Computed values

cubic Sc7In (Fm-3m) by AM05 => ΔHf -0.10 eV/atom
tetragonal Li7O2I3 (I4/mmm), constrained to the Li7O2Br3 lattice by PET-OMat-S (machine-learned potential) (remark: without LO-TO splitting) => highest phonon wavenumber at q = 0 (without LO–TO splitting) 617 cm^-1
rhombohedral Cd3Hg2SeTe4 (R3m), (10-10) biaxial strain, ε∥ = -2.4%, ε⊥ = 0 by DFT-r2SCAN (remark: without LO-TO splitting) => highest phonon wavenumber at q = 0 (without LO–TO splitting) 175 cm^-1
tetragonal BaRh2B2 (I4/mmm) by DFT-PBEsol => V/N 17.0 Å^3/atom; vs experiment: volume 17.24 Å³/atom (diffraction)
hexagonal Nb4TaCN4 (P-6m2) by DFT-PBEsol => B0 331 GPa
trigonal TlPbGaF6 (P3) by DFT (LDA) (remark: doubtful: it includes the strain energy of another functional's geometry) => ΔHf -2.49 eV/atom
monoclinic InMoO4F (C2/m), uniaxially strained by +3% along [001] by DFT-HSE06 => calculated minimum direct energy gap 5.535 eV
orthorhombic HfZrC (Pmn21), constrained to the HfTiC lattice by DFT-r2SCAN (remark: doubtful: two programs disagree under PBEsol) => mean distance to the closest neighbouring atom 2.179 Å, average distance from the Zr site to its 3 nearest neighbors 2.226 Å
CaPtSn (P4/nmm) by HISS => lowest optical phonon frequency at Γ (imaginary shown as negative) -34.34 cm^-1
hexagonal SrPdP (P-6m2) by DFT-r2SCAN => DOS near EF (about ±0.2 eV) 0.394 states/eV per atom, mean magnitude of the group velocity on the Fermi surface 6.839 10⁵ m/s
cubic Sr2AuSb (Fm-3m) by DFT-r2SCAN => lowest optical phonon frequency at Γ (imaginary shown as negative) 45.03 cm^-1, κl,avg (300 K) 0.877 W/(m·K), direction-averaged lattice contribution to the thermal conductivity at 300 K with every element isotopically pure 0.878 W/(m·K)
hexagonal LiBa2AgAs2 (P-6m2) by DFT-r2SCAN => hole conductivity effective mass (directional harmonic mean) 0.137 m0
half-Heusler MgAgSb by PET-OMAD-S (machine-learned potential) => Hill-averaged shear modulus GH 15.12 GPa, VRH-averaged elastic modulus E 41.95 GPa, C11 69.08 GPa, C12 58.22 GPa, C44 29.11 GPa, Poisson's ratio (Voigt–Reuss–Hill average) 0.387; vs experiment: MgAgSb (I-4c2): Young's modulus 55 GPa (polycrystal, nanostructure, indentation)
trigonal RbAu3Te2 (P-3m1) by PET-MAD-S 1.6+D3(BJ) (machine-learned potential) => V/N 32.1 Å^3/atom
orthorhombic BiN2F5 (Immm) by DFT (LDA) (remark: doubtful: it relaxed to a cell whose proportions differ from the given one's by over 8%) => V/N 15.2 Å^3/atom
TiCr5 (C2/m) by DFT-HSE06 => calculated bandgap 0.00 eV